Calculated properties

formula, symmetry, case, functional, remark, result, expt.
LuCoGe, Pnma, -, PBE, -, V/N 16.7 A^3/atom, -
TaIrO4, P21/c, at 5 GPa, r²SCAN, -, lattice parameter along the a axis 4.967 Å; unit cell dimension b 4.932 Å; lattice constant c 4.945 Å; density 11.98 g/cm³; mean nearest-neighbour distance 2.002 Å; minimum first-shell coordination distance d_min of Ta 1.984 Å, -
wurtzite AlSb, P63mc, -2.25% uniaxial strain along [0001], RPBE+D3, -, E_strain 5.229 meV atom⁻¹; uniaxial normal stress (compression negative) -2.420 GPa, -
ZrWN2, R-3m, -, PBE, -, density of states within about 0.2 eV of the Fermi energy 0.454 states/eV per atom; mean Fermi speed 6.317 10⁵ m/s, -
Zn₄SeTe₃, P4̄m2, -, WC, -, "calculated direct gap E_g,dir 0.962 eV", -
InGaAl₂S₆, P3̄m1, -, PBEsol, -, C13 44.08 GPa; C33 168.4 GPa; C44 45.58 GPa; isotropic Poisson ratio (VRH) 0.338; longitudinal acoustic velocity (polycrystalline average) 5.917 km s⁻¹; isotropic aggregate V_S 2.925 km s⁻¹, -
LuNbO4, P21, -, PBEsol, doubtful, hole effective mass (harmonic mean over directions) 2.123 mₑ, -
MgZn₇S₈, P3m1, "+3% biaxial strain in the (0001) plane, other dimensions held", MACE-MPA-0 (machine-learned potential), -, E_strain 17.23 meV atom⁻¹; half-trace of the in-plane stress tensor (compression negative) 4.145 GPa, -
ZrNiSi₂, Pmn2₁, -, PBEsol, -, largest Zr–ligand distance in the first coordination shell 3.395 Å, -
SrAu2O4, I41/a, -, HSE06@PBE, -, "calculated direct gap E_g,dir 3.386 eV", -
ReNiAs, F4̄3m, -, PBEsol, -, density 12.08 g/cm³; mean nearest-neighbour distance 2.426 Å; lattice parameter along the a axis 5.603 Å; As-site bond length averaged over the 4 nearest neighbours 2.426 Å, -
CdZnO₂, P3m1, -, MACE-MPA-0+D3(BJ) (machine-learned potential), -, formation energy per atom -1.32 eV atom⁻¹, -
FeAg3, Pm-3m, on the lattice of AlAg3, PBEsol, -, net magnetization 0.76 Bohr magnetons per atom, -
NbWCN, Pmm2, +4.5% shear strain between [010] and [001], PBE, -, mean nearest-neighbour distance 2.189 Å; minimum first-shell coordination distance d_min of Nb 2.229 Å; largest Nb–ligand distance in the first coordination shell 2.265 Å, -
CaB₆, Pm3̄m, -1.5% uniaxial strain along [001], r²SCAN, -, V/N 10.0 A^3/atom, unstrained CaB6 (Pm-3m): volume = 10.17 Å³/atom (diffraction)
SnSiC2, P3m1, -, PBEsol, -, formation energy per atom 0.40 eV atom⁻¹, -
TeMoO₆, -, sheet, HSE06, -, calculated energy gap 0.00 eV, -
MgCu2-type SrAl₂, -, -, r²SCAN, -, lowest zone-center optical phonon frequency (negative if imaginary) 133.7 cm^-1, -
rammelsbergite (NiAs2), Pnnm, -1.6% biaxial strain in the (001) plane, r²SCAN, -, density of states within about 0.2 eV of the Fermi energy 0.339 states/eV per atom; E_strain 5.820 meV atom⁻¹; half-trace of the in-plane stress tensor (compression negative) -3.675 GPa, -
Hg₂PCl, R3m, -, SevenNet-l3i5 (machine-learned potential), -, lowest zone-center optical phonon frequency (negative if imaginary) 25.37 cm^-1, -
Nb₂V₂WMo, C2/m, -, r²SCAN, -, V/N 16.2 A^3/atom, -
W5Mo2N7, P-6m2, +1% uniaxial strain along [0001], PET-OMat-S (machine-learned potential), -, V/N 10.4 A^3/atom, -
TiVSiGe, Pmm2, -, SevenNet-l3i5 (machine-learned potential), doubtful: it relaxed to a cell whose proportions differ from the given one's by over 8%, isotropic shear modulus μ (Hill approximation) 49.59 GPa; Young's modulus (Voigt–Reuss–Hill average) 134.2 GPa, -
R8 Ge, -, +3% biaxial strain in the (0001) plane, PBE, -, strain component in the direction normal to (0001) -1.741 %, -